Calculated properties

Q: What does SevenNet-0 (machine-learned potential) give for Pd2Co2Sr3BaN2 (space group Fmmm) (remark: doubtful: the cell and its end members may not have kept one structure)?
A: The energy of mixing from Sr2CoPdN and Ba2CoPdN in the P4/mmm structure is 7.316 meV/atom.

Q: What does PET-OMat-S (machine-learned potential) give for Ni4PdCo (space group Cmmm) (+2.25% biaxial (001) strain at constant perpendicular cell length)?
A: The energy relative to the unstrained cell is 13.77 meV/atom and the mean in-plane stress, positive in tension is 8.034 GPa.

Task: estimate the HSE06 hybrid DFT result for SnSi3 (space group Pmmn) (-1.5% uniaxial strain along [010]).
Answer: calculated band gap 0.85 eV

Q: What does MS0 give for AgHg2AlSe3S (space group Cm) (remark: doubtful: it includes the strain energy of another functional's geometry)?
A: The energy of formation is -0.45 eV per atom.

Q: What does GGA-PBEsol give for Al2CuAgS4 (space group I-42m)?
A: The calculated band gap is 1.27 eV.

Task: estimate the HSE06+D3(BJ) result for HfMoS3Te (space group P3m1) (at 3 GPa).
Answer: calculated band gap 0.00 eV

Q: What does HSE06+BSE give for M'-type TaYO4 (ε_biax = -1% in the (100) plane) (remark: doubtful: the result may have an error that comes from the set-up or the analysis)?
A: The energy of the lowest bright exciton is 5.464 eV.

Task: estimate the HSE06 hybrid DFT result for Zn3BeS4 (space group P-43m).
Answer: calculated band gap 4.04 eV

Q: What does GGA-PBEsol give for 1T-VSe2 (space group P-3m1) (ε_biax = -0.8% in the (0001) plane)?
A: The density of states within about 0.2 eV of the Fermi level is 0.665 states/eV per atom, the mean Fermi velocity is 3.052 10⁵ m/s, the spin polarisation near the Fermi level is 0.26 % and the largest spin moment on one atom is 0.466 μB.

Task: estimate the HSE06+D3 result for BiTeF (space group P3m1) ([11-20] axis strained uniaxially by +0.8%).
Answer: mean transverse strain -0.017 %

Q: What does GGA-PBEsol give for Pt2RhTi3 (space group P4/mmm)?
A: The volume is 14.8 Å³ per atom.

Task: estimate the DFT-LDA result for BaSn2S3 (space group I4/mmm).
Answer: volume 26.1 Å³ per atom
In the lab, BaSn2S3 (P21/m) shows a volume of 26.70 Å³/atom (diffraction).

Task: estimate the r2SCAN meta-GGA result for MoMg3P4 (space group Pmn2_1) ([100] axis strained uniaxially by +1%).
Answer: energy relative to the unstrained cell 0.324 meV/atom and uniaxial stress, positive in tension 0.445 GPa

Q: What does SCAN+rVV10 give for Ti2O (space group Pnnm) (on the lattice of Zr2O)?
A: The density of states within about 0.2 eV of the Fermi level is 0.581 states/eV per atom.

Q: What does SevenNet-0 (machine-learned potential) give for CdGeSe2 (space group P4/mmm)?
A: The lowest optical phonon at the zone centre (negative if imaginary) is -130.5 cm⁻¹.

Q: What does r2SCAN meta-GGA give for Sn4Fe (space group I4/mmm)?
A: The bulk modulus is 78 GPa.